We ran PBE+D3 on lanthanum gallate (LaGaO₃) in Imma, #74 (remark: doubtful) and found that its directionally averaged hole effective mass (harmonic mean) is 1.482 m₀.
We ran PBEsol on LuGaO3 in P63/mmc (-3.6% uniaxial strain along [1-100]) (remark: without LO-TO splitting) and found that its highest-frequency Γ mode without LO–TO splitting is 694 cm^-1.
When wurtzite gallium phosphide in P6₃mc, #186 ((112̄0) biaxial strain, ε = +1.5%) is calculated with GW (G0W0@PBE), the calculated E_gap is 1.97 eV. As measured, GaP (wurtzite, P63mc) has a band gap of 2.13 eV (nanostructure, 4 K).
We ran PET-MAD-S 1.6 (machine-learned potential) on Sn2GeSb in Cm and found that its V/N is 26.0 Å³ per atom.